Within HSE06 hybrid DFT, P substituting for Te in MgY2Te4 [I41/amd] (1 in 16) (remark: doubtful: a missing or small moment may come from starting with too little spin, or none) is found to have a calculated gap between filled and empty levels of 0.000 eV.
Ni6TiSi3Ge [Amm2] was studied in r2SCAN meta-GGA, where its density equals 7.019 g/cm³, its mean distance to the nearest neighbour equals 2.288 Å, its lattice constant a equals 3.503 Å, its lattice constant b equals 6.577 Å, its lattice constant c equals 11.44 Å and its mean distance from Ge to its 6 nearest neighbours equals 2.369 Å.
Within r2SCAN meta-GGA, Zn substituting for In in Ba5Pt2In [Fmmm] (1 in 4) is found to have a density of states within about 0.4 eV of the Fermi level of 0.735 states/eV per atom.
A (100) film of NbPt6Ni2 (about 11 Å thick (on the ordered crystal's own axes), with Pd for the outermost Pt) was studied in optB88-vdW, where its density of states within about 0.2 eV of the Fermi level equals 0.951 states/eV per atom.
The Zn_Mn defect in CuMn2S4 [I4_1/amd] (1 in 8) was studied in r2SCAN meta-GGA, where its lattice constant a equals 6.998 Å, its lattice constant c equals 9.834 Å, its mean distance from the doped site to its 6 nearest neighbours equals 2.468 Å and its change in volume per atom equals -0.582 %.
The C_P defect (site 1 of 3) in Ga6Al2N5P3 [Pm] (1 in 6) was studied in r2SCAN meta-GGA, where its lattice constant a equals 5.913 Å, its lattice constant b equals 3.318 Å, its lattice constant c equals 11.12 Å, its mean distance from the doped site to its 4 nearest neighbours equals 2.007 Å and its change in volume per atom equals -3.384 %.
Within DFT (PBEsol), the Ga_Ti defect in TiWO5 [Pmm2] (25% Ga) is found to have a density of states within about 0.4 eV of the Fermi level of 0.279 states/eV per atom.
Within HSE06 hybrid DFT, the (110) surface of Ru2NiCu [P4/mmm] (3.6 Å film) (remark: doubtful: it includes the strain energy of another functional's geometry) is found to have a surface energy of 2.38 J/m².
Within WC, the neutral O_i defect in CsLiZrF6 [P312] (27-atom cell, from the pure elements) is found to have a defect formation energy of 2.29 eV.
Within DFT-LDA, the neutral V_Ca defect in a sheet of Ca2MnBr6 (27-atom cell) is found to have an electron affinity of 6.71 eV.
The (100) surface of EuIr2Si2 [I4/mmm] (8.1 Å film) was studied in r2SCAN meta-GGA, where its density of states within about 0.2 eV of the Fermi level equals 0.831 states/eV per atom, its spin polarisation near the Fermi level equals 53.27 % and its largest spin moment on one atom equals 6.495 μB.
Within DFT (PBEsol), CdInAsS [R3m] is found to have an elastic constant C44 of 18.92 GPa, a Poisson's ratio (Hill average) of 0.328, a longitudinal speed of sound in a polycrystal of 4.077 km/s, a transverse speed of sound in a polycrystal of 2.061 km/s and an elastic Debye temperature of 230.7 K.
VW3Cr4 [P4/mmm] was studied in SevenNet-l3i5 (machine-learned potential), where its volume equals 13.2 Å³ per atom.
Within DFT (PBEsol), Y2CS [R-3m] is found to have a density of states within about 0.4 eV of the Fermi level of 0.182 states/eV per atom.
RbAgGaF6 [C2] was studied in OFR2 (remark: doubtful: it includes the strain energy of another functional's geometry), where its energy of formation equals -2.15 eV per atom.
Within r2SCAN meta-GGA, the neutral H_i defect in Zr3Nb2N5 [C2/m] (30-atom cell) is found to have a density of states within about 0.4 eV of the Fermi level of 0.288 states/eV per atom.
NaTl2BiI6 [R3] was studied in HSE12s, where its calculated widest gap near the Fermi level equals 2.995 eV and its calculated gap between filled and empty levels equals 2.995 eV.
Within HSE06 hybrid DFT, the (110) surface of TiTaNbIr [F-43m] (8.9 Å film) is found to have a work function of 4.51 eV.
Within MACE-MPA-0 (machine-learned potential), ZrNi4P2 [P42/mnm] is found to have an energy of formation of -0.81 eV per atom.
Within DFT-LDA, Hf2Zr2CoRuSi4 [Cm] is found to have a density of states within about 0.4 eV of the Fermi level of 0.578 states/eV per atom.
Within PET-OMat-S (machine-learned potential), a (101) slab of Ta4IrCo [P4/mcc] (5.9 Å film) is found to have a surface energy of 2.52 J/m².
Within HSE06 hybrid DFT, the I_S defect (site 3 of 3) in Cu2SiS3 [Fdd2] (1 in 12) is found to have a calculated widest gap near the Fermi level of 0.937 eV, a calculated gap between filled and empty levels of 0.937 eV, a net spin moment of the cell of 1 μB and a largest spin moment on one atom of 0.171 μB. Measurements on undoped Cu2SiS3 (Cc) find a band gap of 2.56 eV (powder).
Ta substituting for Pt (site 1 of 2) in VPt3S8 [P-3m1] (1 in 9) was studied in HSE06 hybrid DFT, where its net spin moment of the cell equals 4 μB and its largest spin moment on one atom equals 1.262 μB.
Within HSE06 hybrid DFT, a (100) slab of GaAl4As5 [I-4m2] (6.0 Å film) is found to have a calculated smallest direct gap of 1.198 eV.